GaAl<sub>3</sub>P<sub>2</sub>As<sub>2</sub> (Amm2) / BEEF-vdW / average volume per atom 22.3 Å^3/atom
VWTi<sub>2</sub>C<sub>4</sub> (R-3m) / MACE-MPA-0 (machine-learned potential) / average volume per atom 9.8 Å^3/atom
PtFe (R-3m) / OFR2 / average volume per atom 13.7 Å^3/atom; vs experiment: PtFe (P4/mmm): volume 13.80 Å³/atom (diffraction)
LiAgMoO<sub>4</sub> (I-4) / RPA@r²SCAN (remark: doubtful: it includes the strain energy of another functional's geometry) / formation energy -1.66 eV/atom
ordered ZnS<sub>0.5</sub>Se<sub>0.5</sub> (Cm) / PET-OMat-S (machine-learned potential) / E − E(Pm ordering) 1.680 meV per atom
BeSiSb<sub>2</sub> (Amm2) / SevenNet-l3i5 (machine-learned potential) / average volume per atom 24.8 Å^3/atom
chalcopyrite silver aluminum telluride / DFT-HSE06 / cell length a 6.380 angstrom / unit-cell parameter c 12.10 angstrom / density 5.260 g cm⁻³ / nearest-neighbor distance averaged over all atoms 2.675 angstrom / shortest Al nearest-neighbour distance 2.630 angstrom / first-shell Al bond distance (max.) 2.630 angstrom; vs experiment: a = 6.309, c = 11.85 Å (chalcopyrite, 298 K)
CaLa<sub>2</sub>GeO<sub>6</sub> (R-3) / DFT-PBEsol / bulk modulus B 133 GPa
CdPO<sub>2</sub>F (P2<sub>1</sub>/m) / r²SCAN+D3(BJ) / electron effective mass 1.24 m_e
NiHf (R-3m) / DFT-PBEsol / average volume per atom 16.5 Å^3/atom
Au3NbS3Se (R3m), on the lattice of Ag3NbS3Se / DFT-r2SCAN / elastic stiffness coefficient c<sub>13</sub> 18.01 GPa / elastic stiffness coefficient c<sub>33</sub> 45.08 GPa / elastic stiffness coefficient c<sub>44</sub> 21.05 GPa / VRH Poisson's ratio 0.236 / polycrystalline longitudinal sound velocity 2.828 km s⁻¹ / v<sub>t</sub> (polycrystal) 1.662 km s⁻¹
Hf<sub>2</sub>RuAl<sub>3</sub> (P6<sub>3</sub>/mmc) / AM05 / average volume per atom 16.4 Å^3/atom
ZrS<sub>3</sub> (zirconium trisulfide) (Cmcm), at 1.5 GPa / optB86b-vdW / average volume per atom 20.3 Å^3/atom
Mg<sub>3</sub>PbZn<sub>2</sub>S<sub>6</sub> (P1) / DFT-PBEsol / electron effective mass 0.85 m_e
Ag<sub>4</sub>Zn<sub>2</sub>SnSiO<sub>8</sub> (P1), -0.8% biaxial strain in the (100) plane / DFT-HSE06 / first-shell Sn bond distance (max.) 1.954 angstrom / strain perpendicular to the (100) plane 0.979 %
C<sub>10</sub>H<sub>15</sub>N<sub>3</sub>O<sub>8</sub> (P1) / TASK (remark: doubtful) / m<sub>h</sub>* (harmonic average over directions) 3.030 m_e